Computed values

1. α-ZnP2: r2SCAN bulk modulus K 77 GPa; vs lab value: bulk modulus 63.6 GPa (single crystal, ultrasonic velocities)
2. Cu2ZnSnTe2Se2 (space group P1, #1): r2SCAN bulk modulus K 57 GPa
3. NiRhSn4 (space group I422, #97): r2SCAN bulk modulus K 111 GPa
4. η-carbide W6Fe6C: r2SCAN bulk modulus K 264 GPa
5. Hf3ZrN (space group Cm, #8): LDA bulk modulus K 143 GPa
6. ZnRu4O10 (space group P42/mnm): r2SCAN bulk modulus K 229 GPa
7. Hf2Ta2C3 (space group C2/m, #12): r2SCAN bulk modulus K 232 GPa
8. Mn2VAl (space group Fm-3m): r2SCAN bulk modulus K 107 GPa
9. Na5AgGe2S7 (space group C2/c): r2SCAN bulk modulus K 30 GPa
10. Sc2InTe (space group P63/mmc, #194): r2SCAN+rVV10 bulk modulus K 65 GPa
11. Cd24Zn7NiO32 (space group Cm, #8): r2SCAN bulk modulus K 116 GPa
12. La2ZrSe5 (space group Pnma): r2SCAN+rVV10 bulk modulus K 71 GPa